Th3As4 (I-43d): calculated and measured properties

Lattice thermal conductivity at 300 K: calculated: r2SCAN+rVV10 3.8 W/(m K); Boltzmann equation in r2SCAN 3.3 W/(m K) | experiment: 5.44 W/(m K) (thermal conductivity)
Lattice constant a: calculated: HSE06 8.854 Å; r2SCAN 8.905 Å | experiment: 8.85 Å (Th3P4 type); 8.843 Å (Th3P4 type); 8.842 Å
Band gap: calculated: HSE06 with spin-orbit coupling 0.45 eV; r2SCAN 0.55 eV; HSE06 0.59 eV; r2SCAN+U 0.55 eV; r2SCAN+rVV10 0.51 eV | experiment: 0.43 eV (experimental value quoted from the Gmelin handbook)